Calculated properties

With r2SCAN+D3(BJ), we obtain for PGaSO6 (space group P312) (remark: doubtful) an orientationally averaged electronic relative permittivity εr,∞ of 6.711 and a direction-averaged n(0) of 2.591.
With DFT (r2SCAN), we obtain for MnCaF6 (space group R-3m) a ΔHf of -3.3 eV atom⁻¹.
With DFT (r2SCAN), we obtain for MgRbN3O6 (space group R3) (same cell size and shape as CsMgN3O6) an ε(0) of 7.
Calculations on Ga2MgSc3 (space group P4/mmm) with GAM yield a volume per atom of 20 Å³ per atom.
Calculations on BaZnOS (barium zinc oxysulfide) (space group P6_3mc) with DD-RSH-CAM yield a computed lowest direct bandgap of 4.534 eV.
With PET-OMAD-S (machine-learned potential), we obtain for ScPt2Al3 (space group P6/mmm) (remark: without LO-TO splitting) an ω_max(Γ) of 518 cm^-1.
Calculations on NiPdSi4 (space group P4/mmm) with r2SCAN+rVV10 yield a volume per atom of 14 Å³ per atom.
With DFT (r2SCAN), we obtain for cubic spinel cadmium indate (-0.5% [001] uniaxial strain) an elastic strain energy of 0.092 meV atom⁻¹ and an axial stress under uniaxial loading (tensile positive) of -0.423 GPa.
With MEAM (force field), we obtain for B1 titanium carbide (+2% [111] uniaxial strain) a volume per atom of 11 Å³ per atom. Experiment gives unstrained TiC (Fm-3m) a volume of 10.13 Å³/atom (diffraction).
Calculations on NiHfSi (space group I4/mmm) with MS2 (remark: doubtful: it includes the strain energy of another functional's geometry) yield a ΔHf of -0.7 eV atom⁻¹.
Calculations on B4NP2As (space group Pm) with DFT (LDA) yield a computed bandgap energy of 0.3 eV.
Calculations on FeMnSe2 (space group P-4m2) (same cell size and shape as MnFeS2) with rVV10 (remark: doubtful; without LO-TO splitting) yield an ω_max(Γ) of 307 cm^-1.
With HISS, we obtain for Bi2S2Te (space group I4/mmm) a volume per atom of 27 Å³ per atom.
Calculations on PtCo2Ti (space group P4/mmm) with EAM (force field) (remark: doubtful: it relaxed to a cell whose proportions differ from the given one's by over 8%) yield a C44 of 100.5 GPa, a νH of 0.356, a longitudinal wave speed cL in a polycrystal of 4.968 km/s, a polycrystalline transverse sound velocity of 2.349 km/s and a ΘD (elastic) of 331.5 K.
With DFT (r2SCAN), we obtain for PbSr2S4 (space group P2_1/m) (same cell size and shape as Sr2GeS4) an average nearest-neighbor distance ⟨dNN⟩ of 2.589 Å and an average distance from the Pb site to its 4 nearest neighbors of 2.445 Å.
Calculations on SrKAs (space group F-43m) with TASK yield a computed bandgap energy of 2.7 eV.
Calculations on LuNbO4 (lutetium niobate) (space group P4/nbm) with DD-RSH-CAM yield a computed bandgap energy of 6.3 eV.
With rev-vdW-DF2, we obtain for BiAuTe2 (space group R-3m) (same cell size and shape as InBiTe2) a lowest zone-center optical phonon frequency (negative if imaginary) of -38.32 cm^-1.
With PET-OMat-S (machine-learned potential), we obtain for Co2LiGe (space group Fm-3m) a volume per atom of 11 Å³ per atom. Measurements on it find a volume of 11.41 Å³/atom (diffraction).
Calculations on AlHfY (space group P4/nmm) with DFT (r2SCAN) yield a cell length a of 4.303 Å, a c-axis lattice parameter of 7.969 Å, a ρ of 6.625 g/cm3 and an average nearest-neighbor distance ⟨dNN⟩ of 2.997 Å.
Calculations on GaYZnSe2STe (space group P1) with DFT-PBEsol yield a volume per atom of 26 Å³ per atom.
With PET-OMAD-S (machine-learned potential), we obtain for Ag2BeIBr3 (space group Cm) a K0 of 17 GPa.
With AM05, we obtain for ordered Al0.25In0.75P0.25As0.75 (space group Cm) a DOS near EF (about ±0.4 eV) of 0.474 states/eV per atom.
With DFT-PBEsol, we obtain for CaB2HfO6 (space group R-3c) (-3.6% biaxial strain in the (0001) plane) an elastic strain energy of 23.48 meV atom⁻¹ and an average in-plane stress (tensile positive) of -9.434 GPa.